Computed values

| Formula | Symmetry | Theory | Result | experimental value |
|---|---|---|---|---|
| Ga3N4Y | Cmmm, orthorhombic | PBE | density 6.605 g/cm³; mean distance to the nearest neighbour 2.149 Å; lattice constant a 6.337 Å; lattice constant b 8.723 Å; lattice constant c 3.221 Å; mean distance from the Ga site to its 6 nearest neighbours 2.205 Å | - |
| RbAsF6 (rubidium hexafluoroarsenate) | R-3, rhombohedral | r2SCAN | density 3.788 g/cm³; mean distance to the nearest neighbour 1.893 Å; lattice constant a 7.461 Å; lattice constant c 7.484 Å; mean distance from the Rb site to its 12 nearest neighbours 3.017 Å | a = 7.497 Å (single crystal, single-crystal X-ray diffraction) |
| GePb4Sn3 | Cm, monoclinic | r2SCAN | density 7.080 g/cm³; mean distance to the nearest neighbour 2.807 Å; lattice constant a 9.423 Å; lattice constant b 9.436 Å; lattice constant c 6.635 Å; β of the conventional cell 90.30 ° | - |
| S2Te2WZr | P3m1, trigonal | rVV10 | density 6.709 g/cm³; mean distance to the nearest neighbour 2.635 Å; lattice constant a 3.572 Å; lattice constant c 13.31 Å; mean distance from the Zr site to its 6 nearest neighbours 2.740 Å | - |
| GeNb2Ni2Si3 | Pm, monoclinic | PBE | density 6.607 g/cm³; mean distance to the nearest neighbour 2.432 Å; lattice constant a 5.991 Å; lattice constant b 2.922 Å; lattice constant c 6.608 Å; β of the conventional cell 91.13 ° | - |
| HHf2NaO5 | Cm, monoclinic | r2SCAN+D3(BJ) | density 6.793 g/cm³; mean distance to the nearest neighbour 1.803 Å; lattice constant a 17.75 Å; lattice constant b 3.785 Å; lattice constant c 3.378 Å; β of the conventional cell 96.82 ° | - |
| Pb2SnZr3O9 | P-3m1 | r2SCAN | density 7.263 g/cm³; mean distance to the nearest neighbour 2.189 Å; lattice constant a 5.889 Å; lattice constant c 7.238 Å; mean distance from the Zr site to its 6 nearest neighbours 2.089 Å | - |
| MoSSe3Ti | P3m1, trigonal | PBE+D3(BJ) | density 5.825 g/cm³; mean distance to the nearest neighbour 2.497 Å; lattice constant a 3.316 Å; lattice constant c 12.36 Å; mean distance from the Ti site to its 6 nearest neighbours 2.529 Å | - |
| Ba2O6TiZr | Fm-3m, cubic | r2SCAN | density 6.150 g/cm³; mean distance to the nearest neighbour 2.183 Å; lattice constant a 8.196 Å; shortest distance from Ti to another atom 1.990 Å | - |
| Cu2O4PbSi | Pmmm, orthorhombic | PBE+D3(BJ) | density 7.912 g/cm³; mean distance to the nearest neighbour 2.075 Å; lattice constant a 2.734 Å; lattice constant b 4.594 Å; lattice constant c 7.126 Å; mean distance from the Cu site to its 4 nearest neighbours 2.245 Å | - |
| LiCoSc2 | Fm-3m | PBEsol | density 4.044 g/cm³; mean distance to the nearest neighbour 2.749 Å; lattice constant a 6.349 Å; mean distance from the Co site to its 8 nearest neighbours 2.749 Å | - |
| Co2PtRuSi8 | Pmmm, orthorhombic | r2SCAN | density 6.391 g/cm³; mean distance to the nearest neighbour 2.324 Å; lattice constant a 3.781 Å; lattice constant b 5.803 Å; lattice constant c 7.563 Å; mean distance from the Pt site to its 8 nearest neighbours 2.496 Å | - |